According to DFT-r2SCAN, Li4Bi2Te [I4/mmm] has a width of the hyperbolic range of photon energy of 1.97 eV, a chroma C* of 23, a lightness L* of 77, a redness a* of 3, a yellowness b* of 23 and a least plasma energy over polarisations of 0.50 eV. At the DFT-r2SCAN level, Ba2Mn2SbAsF2 [P4/nmm] (remark: or more) shows an electron mass in the heaviest direction of 50 mₑ and a hole mass in the heaviest direction of 50 mₑ. At the r2SCAN+rVV10 level, TaNaSeF₄ [Cc, No. 9] shows a density of 4.74 g/cm³, an energy above competing phases of 124 meV/atom and a cohesive energy of 5.04 eV/atom. According to r2SCAN, from the Fermi surface, Zr6Ti4Sb7 [P-31m] has a mean plasma frequency of 2.09 eV. At the DFT-r2SCAN level, ZrLi₂K₂Se₄ [C222, No. 21] shows a density of 3.35 g/cm³, an energy above competing phases of 49 meV/atom and a cohesive energy of 3.79 eV/atom. At the DFT-r2SCAN level, sodium hydride [P6₃/mmc, No. 194] shows a density of 1.43 g/cm³, an energy above competing phases of 58 meV/atom and a cohesive energy of 1.94 eV/atom. Measurements on NaH (Fm-3m) find a cohesive energy of 91.8 kcal/mol (298 K). Measurements on NaH (rock salt, Fm-3m) find a density of 1.36 g/cm³ (X-ray density). According to PBEsol, with the gap widened to HSE06's, SmLiS₂ [R-3m, No. 166] (carriers: both) (remark: 4f levels left out) has an electronic permittivity with the gap widened to HSE06's of 5.5 and a static permittivity with the gap widened to HSE06's of 22.1. According to the Bethe-Salpeter equation (on r2SCAN's bands), Na2SrO2 [P-3m1] has a binding energy of the lowest singlet exciton by the Bethe-Salpeter equation of 0.556 eV, a height of the first bright exciton above the lowest singlet of 0.000 meV, a total oscillator strength of the first bright exciton of 2.74 per nm³ and a best-polarised oscillator strength of the first bright exciton of 4.1 per nm³. At the DFT-HSE06 level, 2H-molybdenum disulphide shows a theoretical band gap of 1.47 eV. According to r2SCAN+rVV10, TlAuSe₂O₈ [C2/m, No. 12] has a density of 6.39 g/cm³, an energy above competing phases of 26 meV/atom and a cohesive energy of 3.49 eV/atom. According to DFT-r2SCAN, nevskite (bismuth monoselenide) has a formation energy of -0.35 eV/atom. Experimentally, BiSe (P-3m1) has a formation enthalpy of -44 kJ/mol (298.15 K, solution calorimetry). According to DFT-PBEsol, BaMoOsP2 [I-4m2] has a logarithmic mean energy of the phonons that couple of 15.2 meV, a London penetration depth without defects of 66 nm, a coherence length without defects of 161 nm, a spread of the superconducting gap over the Fermi surface of 36 % and a product of λ and the phonons' mean square energy of 331 meV². At the DFT-r2SCAN level, TaLaRa₂O₆ [C2/m, No. 12] shows a highest zone-centre line's slope with pressure of 6.52 cm⁻¹ per GPa, a highest zone-centre line's Grüneisen parameter of 1.08, a highest Raman-active line's slope with pressure of 6.52 cm⁻¹ per GPa, a least Grüneisen parameter of a zone-centre line above 50 cm⁻¹ of -0.40, a bulk modulus under hydrostatic pressure of 130 GPa and a highest vibration at Γ, without the longitudinal shift of 787 cm⁻¹. At the DFT-r2SCAN level, Sc₃B₄ [R-3m, No. 166] shows a lowest plasma frequency of any direction of 3.30 eV, a highest plasma frequency of any direction of 4.65 eV, a root-mean-square Fermi velocity of 3.98 10⁵ m/s, a resistivity times mean free path of 11.7 10⁻¹⁶ Ω m², a resistivity times mean free path, along the best axis of 9.6 10⁻¹⁶ Ω m² and a resistivity times mean free path, along the worst axis of 21.1 10⁻¹⁶ Ω m². According to r2SCAN+rVV10, K2BaCl4 [I4/mmm] has a magnetic moment of 0.00 μB/atom. According to linear response in PBEsol, Li2Cu3Be [P4/mmm] has an electron-phonon coupling λ of 0.32. At the r2SCAN+rVV10 level, SrSb2S4 [R-3m] shows a magnetic moment of 0.00 μB/atom. According to Boltzmann transport at a constant relaxation time (r2SCAN's bands fitted to HSE06's, without spin-orbit coupling), Zr₂Se₃S₃ [Pm, No. 6] (temperature: 300, bands: hse06, doping: 19) has a Seebeck coefficient with 10¹⁹ holes per cm³ at 300 K from the bands alone of 282 μV/K, a conductivity mass with 10¹⁹ holes per cm³ at 300 K of 0.45 mₑ, a complexity factor with 10¹⁹ holes per cm³ at 300 K of 2.8, a peak power factor with holes at 300 K for 10 fs of 7.9 μW/(cm K²), a peak power factor with holes at 300 K for 10 fs along the best axis of 20.7 μW/(cm K²) and a ratio of the best axis's peak power factor with holes at 300 K to the worst axis's at that doping of 32.6. At the time-dependent LDA level, tetragonal molybdenum monoboride shows a main peak of electron energy loss by TDDFT of 26.3 eV. At the rev-vdW-DF2 level, WTaSi₄ [P4/mmm, No. 123] shows a volume of 14.1 Å³/atom. According to DFT-r2SCAN, B1 lutetium monoselenide has a density of 9.57 g/cm³, an energy above competing phases of 47 meV/atom, a cohesive energy of 5.19 eV/atom and a states at Fermi level of 0.46 per eV per atom. At the r2SCAN+D4 level, I2O5 [Pbcn] shows a magnetic moment of 0.00 μB/atom. At the r2SCAN+rVV10 level, Rb2Ni3Se4 [Fmmm] shows a magnetic moment of 0.00 μB/atom. According to r2SCAN+rVV10, PtK₂As₂ [Cmcm, No. 63] has a density of 5.28 g/cm³, an energy above competing phases of 182 meV/atom, a cohesive energy of 3.24 eV/atom and a states at Fermi level of 0.69 per eV per atom. At the DFT-r2SCAN level, NbFeRu2 [P4/mmm] shows a formation energy of -0.20 eV/atom. According to r2SCAN, from the optical spectrum, half-Heusler CoNbSb has a plasma energy of the free electrons of 3.02 eV. According to r2SCAN+rVV10, NiBaS₂ [P4/nmm, No. 129] has a volume of 21.9 Å³/atom. Measurements on it find a volume of 21.82 Å³/atom (diffraction). At the DFT-r2SCAN level, Sc₄TbS₅ [C2/m, No. 12] (remark: 4f moments left out) shows a magnetic moment of 0.00 μB/atom. According to r2SCAN, of the electrons alone, Hf₂Na₅F₁₃ [C2/m, No. 12] has a refractive index of 1.421 and a birefringence of 0.009. At the DFT-HSE06 level, cesium iodate [R3m, No. 160] (remark: without LO-TO splitting) shows a highest zone-center phonon of 805 cm-1. According to DFT-r2SCAN, scandium molybdate [Ia-3d, No. 230] has a magnetic moment of 0.00 μB/atom. According to DFT-r2SCAN, LaRbO₂ [R-3m, No. 166] has a density of 5.38 g/cm³, an energy above competing phases of -102 meV/atom and a cohesive energy of 5.42 eV/atom.